Task: estimate the PBE result for BiAuI4 [P2/m].
Answer: volume 44.1 Å³/atom

Task: estimate the r²SCAN result for La2HgSb4 [P-4m2].
Answer: volume 30.4 Å³/atom

Task: estimate the r²SCAN result for Ba3SrTi2Re2O12 [P4/mmm].
Answer: volume 12.8 Å³/atom

Experiment gives Sr2FeO3Br (P4/nmm) a volume of 16.72 Å³/atom (diffraction).
Q: What does PBE give for Sr2FeO3Br [P4/nmm]?
A: The volume is 18.3 Å³/atom.

Task: estimate the r²SCAN+rVV10 result for PtAl2I2 [P-3m1].
Answer: volume 29.4 Å³/atom

Task: estimate the r²SCAN result for Mg3Ag [Pm-3n].
Answer: volume 20.2 Å³/atom

Q: What does r²SCAN+rVV10 give for Na2Fe2Cl9 [P-1]?
A: The volume is 26.6 Å³/atom.

Q: What does HSEsol give for Zr3Te2S2Cl4 [P2]?
A: The volume is 28.3 Å³/atom.

Task: estimate the r²SCAN+rVV10 result for CdI2-type CoI2.
Answer: volume 30.6 Å³/atom

Q: What does r²SCAN+rVV10 give for RuIrF6 [R-3]?
A: The volume is 11.8 Å³/atom.

Task: estimate the r²SCAN result for ZrMn2FeIr4 [I4/mmm].
Answer: volume 14.9 Å³/atom

Task: estimate the r²SCAN result for CsKKr4Te [P-6m2].
Answer: volume 44.8 Å³/atom

Task: estimate the PBE result for YSc4Si3 [P1].
Answer: volume 20.7 Å³/atom

Task: estimate the PBE result for RbNaSe [Pnma].
Answer: volume 31.1 Å³/atom

Q: What does r²SCAN+U give for KCoMn2O6 [C2/m]?
A: The volume is 13.4 Å³/atom.

Task: estimate the r²SCAN+rVV10 result for SnGe4Te5 [P21/m].
Answer: volume 28.2 Å³/atom

Q: What does r²SCAN+rVV10 give for Si4C12ClF15 [P3]?
A: The volume is 13.6 Å³/atom.

Q: What does r²SCAN+rVV10 give for RhSnS [P21/c]?
A: The volume is 18.5 Å³/atom.

Q: What does r²SCAN give for NbRuPd2 [P4/mmm]?
A: The volume is 15.0 Å³/atom.

As measured, La2Cu2O5 (Pbam) has a volume of 12.44 Å³/atom (10 K, diffraction).
Task: estimate the r²SCAN result for La2Cu2O5 [Pbam].
Answer: volume 12.4 Å³/atom

Task: estimate the r²SCAN result for WMn2FeB4 [Pm].
Answer: volume 9.1 Å³/atom

Q: What does r²SCAN give for ZrNi4Cd [F-43m]?
A: The volume is 13.3 Å³/atom.

Task: estimate the r²SCAN result for double perovskite LiPr2OsO6.
Answer: volume 12.3 Å³/atom

Task: estimate the r²SCAN result for ScPtBe [P63/mmc].
Answer: volume 15.5 Å³/atom